DFT results

## B1 sodium hydride
r2SCAN+D3 results
calculated E_gap: 4.46 eV

## monoclinic In2Na2GeSe6 (space group Cc), after r2SCAN+rVV10 structural relaxation
HISS results
calculated minimum direct energy gap: 2.74 eV
experiment: optical gap = 2.47 eV (at an unstated temperature)

## orthorhombic Au3Hf (space group Pmmn)
r2SCAN0 results
formation enthalpy: -0.51 eV/atom

## hexagonal iron germanide
revTPSS results
mean atomic volume: 13.8 Å^3/atom
experiment: FeGe (P213): volume = 12.89 Å³/atom (diffraction)

## rutile iron(II) fluoride
PET-OMat, Reuss's bound at 300 K, on a structure that the potential relaxed and DFT didn't results
bulk modulus K: 86 GPa
experiment: bulk modulus = 101 GPa (rutile, ultrasonic)

## rock-salt strontium selenide (space group Fm-3m)
vdW-DF2 results
remark: without LO-TO splitting
top zone-centre optical mode: 124 1/cm
experiment: zone-centre TO phonon = 141 cm⁻¹

## GdCd4O(BO3)3 (space group Cm)
BLYP results
formation enthalpy: -2.10 eV/atom

## tetragonal BiCuOSe (bismuth copper oxyselenide) (space group P4/nmm)
revPBE results
cell length a: 3.979 Å
c lattice constant: 9.205 Å
experiment: a = 3.929, c = 8.929 Å (powder XRD)

## C40 vanadium disilicide (space group P6422)
LAK results
vL: 9.33 km/s
transverse sound velocity vt: 5.92 km/s
θD: 832 K
experiment: longitudinal speed of sound = 8.76 km/s (by ultrasonic measurement), transverse speed of sound = 5.54 km/s (by ultrasonic measurement), Debye temperature = 660 K (calorimetric, low-temperature specific heat)

## rock-salt SrTe (space group Fm-3m)
r2SCAN+D4 results
bulk modulus K: 36 GPa
experiment: bulk modulus = 40 GPa

## B2 thallium bromide
r2SCAN+D3 results
bulk modulus K: 25 GPa
experiment: bulk modulus = 22.47 GPa (CsCl type, single crystal, 293 K, adiabatic, ultrasonic pulse)

## chalcopyrite-type zinc germanium phosphide
revPBE+D3 results
remark: of the electrons alone, at long wavelengths
refractive index: 3.39
birefringence Δn: 0.0384
experiment: refractive index = 3.14 (at 2300 nm), size of the birefringence = 0.04 (chalcopyrite, approximate)

## trigonal Pb5Ge3O11 (lead germanate) (space group P3)
r2SCAN+rVV10, corrected for spin-orbit coupling results
calculated E_gap: 2.51 eV
experiment: band gap = 3.2 eV (single crystal, approximate)

## CuH (space group P63mc)
PBE0 results
mean atomic volume: 8.1 Å^3/atom
experiment: volume = 8.36 Å³/atom (diffraction)

## rhombohedral K2Mg(CO3)2 (potassium magnesium carbonate) (space group R-3m)
r2SCAN+rVV10 results
bulk modulus K: 70 GPa
experiment: bulk modulus = 57 GPa (single crystal, synchrotron single-crystal XRD in a diamond-anvil cell)

## Yb2Ni12P7 (space group P-6)
r2SCAN+D3 results
formation enthalpy: -0.82 eV/atom

## low-barium disilicate
PBE0 results
mean atomic volume: 15.2 Å^3/atom
experiment: volume = 15.05 Å³/atom (diffraction)

## FeAl2O4 (space group Fd-3m)
revPBE+D3 results
remark: D3 may have made this false
G_iso: 73.9 GPa
Young's modulus (isotropic average): 196 GPa
isotropic transverse contraction ratio: 0.330
second-order elastic constant C11: 253 GPa
second-order elastic constant C12: 162 GPa
second-order elastic constant C13: 162 GPa
experiment: shear modulus = 84 GPa (hercynite spinel), Poisson's ratio = 0.324 (spinel, 298 K, Hill average from single-crystal constants, ultrasonic pulse), C11 = 266 GPa (single crystal, MHz ultrasonics), C12 = 182.5 GPa (hercynite, spinel, single crystal, 298 K)

## orthorhombic ZnEu2BaO5 (space group Pnma)
r2SCAN results
energy of cohesion: 5.21 eV/atom

## β-manganese monoboride
BLYP results
spin magnetic moment of Mn: 1.88 μ_B

## double perovskite cesium sodium iron chloride
r2SCAN+U+rVV10 results
formation enthalpy: -1.85 eV/atom

## tetragonal Pb2RbBr5 (space group I4/mcm)
PBE+D3 results
calculated minimum direct energy gap: 3.14 eV
experiment: optical gap = 3.47 eV (polarized optical absorption edge)

## H4B2O4 (space group P21/c)
BEEF-vdW results
mean atomic volume: 10.3 Å^3/atom
experiment: volume = 8.98 Å³/atom (273 K, diffraction)

## half-Heusler CdLiP (space group F-43m)
vdW-DF2 results
mean atomic volume: 20.8 Å^3/atom